Crystal & Space group & System & Theory & Cell volume per atom [Å³/atom] & experiment \\
\hline
La$_2$SSeH$_2$ & P$\bar{3}$m1 & - & mBEEF & 19 & - \\
Mg$_4$Au$_3$Ga & P4/mmm & - & PBEsol & 18 & - \\
nickel diselenide (NiSe$_2$) & P$\bar{3}$m1 & biaxially strained by +1.2% in the (0001) plane & r2SCAN+rVV10 & 18 & unstrained NiSe2 (Pa-3): volume 17.65 Å³/atom (diffraction) \\
ordered Mg$_{0.25}$Hg$_{0.25}$Zn$_{0.5}$Se & I$\bar{4}$2m & - & r²SCAN & 25 & - \\
Ba$_2$LiAgP$_2$ & C2/m & - & MACE-MPA-0 (machine-learned potential) & 26 & - \\
CaV2O6 & C2/m & - & LDA & 13 & - \\
stannite Cu$_2$HgSiTe$_4$ & - & - & HSE12 & 28 & - \\
BiAlPAs & R3m & - & r2SCAN+D3(BJ)-ATM & 27 & - \\
YTeF & P63mc & - & PBEsol+D3(BJ) & 23 & - \\
BaCu$_3$O$_4$ & Cmmm & - & PBEsol & 15 & volume 14.80 Å³/atom (diffraction) \\
B$_5$N$_2$As$_3$ & Imm2 & - & PBEsol & 10 & - \\
B$_4$CO$_4$ & I$\bar{4}$ & pressurized to 5 GPa & PBEsol & 7 & - \\
CsLiGeF6 & P312 & - & PBEsol & 17 & - \\
CsMgN$_3$O$_6$ & R3 & - & r²SCAN & 14 & - \\
WV$_2$C$_2$Si & P6$_3$/mmc & - & WC & 11 & - \\
Se$_5$S$_3$ & P1 & pressurized to 8 GPa & HSE06+D3 & 21 & - \\